| Formula | Symmetry | System | experiment | Method | Computed band gap [eV] |
|---|---|---|---|---|---|
| PbTl2Ge2Te4 | C2/m, no. 12 | cell parameters taken from Cs2PbGe2Te4 | - | HSE06 | 0.89 |
| ordered Mg0.5Cd0.5Te0.5Se0.5 | P4/mmm, no. 123 | - | - | PBEsol | 0.00 |
| wurtzite GaAs | P63mc | +5.4% shear strain between [0001] and [1-100] | unstrained GaAs (zincblende, F-43m): band gap = 1.42 eV (300 K, spectroscopic ellipsometry) | v2-sregTM | 0.77 |
| C10H12P2O4 | P-1, no. 2 | - | - | DSH | 6.67 |
| C22H25Br2NO2S2Pb | P-1, no. 2 | - | - | mTASK | 2.27 |
| Pb6Sr2RaAs6 | P-31m, no. 162 | - | - | PBEsol | 0.21 |
| NbWCN | P3m1 | at 12 GPa | - | r²SCAN | 0.00 |
| BaGeAs2O8 | C2/m | +1.6% biaxial strain in the (001) plane, other dimensions held | - | HSE12 | 5.32 |
| PbZrO3 | Amm2 | -0.75% uniaxial strain along [001] | - | DD-r2SCANH | 4.26 |
| MnWTi | I4mm, no. 107 | +1% equibiaxial strain in (110) | - | LDA | 0.00 |
| InPbIO6 | P312 | - | - | r2SCAN+rVV10 | 2.15 |
| Cr3W6Mo2 | C2/m | - | - | HSEsol | 0.00 |